DFT results

According to DFT-HSE06, Na2Si2O5 (Ccc2) has a theoretical band-gap energy of 6.18 eV.

According to the Bethe-Salpeter equation (on r2SCAN's bands), SrGa2Se2S2 (Fddd) has a BSE binding energy of the lowest singlet exciton of 0.253 eV and an E(first non-dark singlet) − E(S_1) of 253 meV.

According to r2SCAN+rVV10, Ca3Ge2P4 (P21/c) has a crystallographic density D_x of 3.21 g/cm3, an energy relative to competing phases of -43 meV per atom and an energy of cohesion of 4.17 eV atom⁻¹.

At the r2SCAN+rVV10 level, Li3SbO4 (P2/c) shows an elastic shear modulus of 67 GPa and a Young's modulus E of 164 GPa.

According to HSE06 with spin-orbit coupling, gray antimony (Sb) has a signed inversion gap at the HSE06 level (positive if normal, negative if inverted) of -1.69 eV and a bandgap calculated using HSE06 with SOC of 0.00 eV.

At the DFT-r2SCAN level, HfTi2N2 (Immm) shows a formation enthalpy of -1.67 eV atom⁻¹.

At the DFT-r2SCAN level, ScMo2O6 (P21/c) shows a formation enthalpy of -2.58 eV atom⁻¹.

At the r2SCAN+rVV10 level, Au2SiTe2Se (Imm2) shows a volume of 27.3 Å^3/atom.

At the r2SCAN, of the electrons alone, at long wavelengths level, Na2Pt(OH)6 (R-3) shows a linear birefringence of 0.106 and a real part of the refractive index of 1.762.

At the PBEsol, for the best-conducting or the mean polarisation level, Y4Pd3Ga16 (P4/mmm) (wavelength: 633, thickness: 10) (remark: above a zero of ε1 at 0.70 eV that is too damped to count) shows a lowest plasmon energy (best-conducting or mean polarization) of 13.77 eV.

At the DFT-r2SCAN level, Sc2PtGe (Fm-3m) shows a compression modulus of 117 GPa.

At the DFT-r2SCAN level, HgZn2Te3 (Cc) shows an a-axis lattice thermal conductivity at 300 K (r2SCAN, phonon BTE) of 1.79 W/m-K, a lattice contribution to the thermal conductivity along b at 300 K (Boltzmann transport, r2SCAN meta-GGA) of 1.56 W/m-K, a c-axis lattice thermal conductivity at 300 K from the Boltzmann transport equation with r2SCAN of 1.84 W/m-K, a phonon mean free path at 50% cumulative lattice thermal conductivity at 300 K (BTE, r2SCAN) of 112.6 nm, an average lattice thermal conductivity κ_L at 300 K without isotope scattering (Boltzmann transport equation, r2SCAN) of 1.76 W/m-K and a relative weight of four-phonon processes in the scattering of heat-conducting phonons at 300 K (r2SCAN Boltzmann transport) of 22.7 %.

According to HSE06+D3, Sb4Te3Se3 (Pmc2_1) has a magnetic moment per atom of 0.00 Bohr magnetons per atom.

At the DFT-r2SCAN level, SbSe2 (C2/m) shows a magnetic moment per atom of 0.00 Bohr magnetons per atom.

According to HSE06+D3, chalcopyrite AgAlTe2 has a volume of 29.2 Å^3/atom. In the lab, it shows a volume of 29.31 Å³/atom (diffraction).

According to DFT-HSE06, Zn2GeSiAs4 (I-4) has a static k value of 12.7.

At the r2SCAN+rVV10 level, Ba2ZnO3 (C2/c) shows a compression modulus of 88 GPa.

At the DFT-r2SCAN level, CaMg3Bi3 (R3c) shows a formation enthalpy of -0.41 eV atom⁻¹.

At the DFT-r2SCAN level, BaTeSe2 (Pm) shows a formation enthalpy of -1.21 eV atom⁻¹.

According to DFT-r2SCAN, Ti2NiBe3 (R-3m) has a formation enthalpy of -0.32 eV atom⁻¹.

According to AMSET without the carriers' screening of phonons (r2SCAN's bands fitted to HSE06's, with spin-orbit coupling), CaZn2O3 (Cmc21) has an AMSET hole drift mobility at T = 900 K of 0.0 cm²/(V s), a peak thermoelectric power factor (PF) for holes calculated with AMSET at 900 K of 2.5 μW/(cm K²), a p-type Seebeck coefficient S (10¹⁹ cm⁻³, 900 K, AMSET) of 590 uV/K, a peak p-type ZT at 900 K with an assumed lattice thermal conductivity of 0.21, a hole drift mobility along the second-best axis at T = 900 K from AMSET of 0.0 cm²/(V s) and a polar optical phonon scattering rate of holes in the pure crystal at 900 K of 949.2 per ps.

At the DFT-r2SCAN level, the (01-15) surface of RhCu4 (R-3m) shows a surface formation energy of 1.64 J m⁻².

At the ensemble Monte Carlo (on r2SCAN's valleys corrected by HSE06) level, CuAlSeS (I2_12_12_1) shows an electron drift velocity under an applied field of 100 kV/cm of 1.33 10⁷ cm/s.

According to r2SCANh, InAl3N4 (Cm) has a formation enthalpy of -1.18 eV atom⁻¹.

According to r2SCAN+rVV10, CuNbTe2 (P21/m) has an elastic shear modulus of 43 GPa and a Young's modulus E of 109 GPa.

According to DFT-r2SCAN, Cr4AlB6 MAB phase has a volume of 8.5 Å^3/atom.

At the DFT-r2SCAN level, SrLaCuSi3 (Fmmm) shows a magnetic moment per atom of 0.00 Bohr magnetons per atom.

At the DFT-r2SCAN level, Sr2RhC2 (P-3m1) shows a crystallographic density D_x of 4.79 g/cm3, an energy relative to competing phases of -56 meV per atom, an energy of cohesion of 5.14 eV atom⁻¹ and a DOS at the Fermi level of 0.56 per eV per atom.

According to DFT-r2SCAN, Bi6TaO12 (R-3) has a compression modulus of 76 GPa.

At the r2SCAN+U level, a (24-1) slab of Hg2WO4 (C2/c) shows a surface formation energy of 0.33 J m⁻².

According to DFT-r2SCAN, cubic CaZrF6 (Fm-3m) has a volume of 19.4 Å^3/atom.

According to Meep, on r2SCAN+U with the gap of HSE06, LiLa2MoO6 (P2_1/c) has a wire-grid PER at 193 nm of 29.9 dB and a wire grid polarizer transmission (193 nm) of 28 %.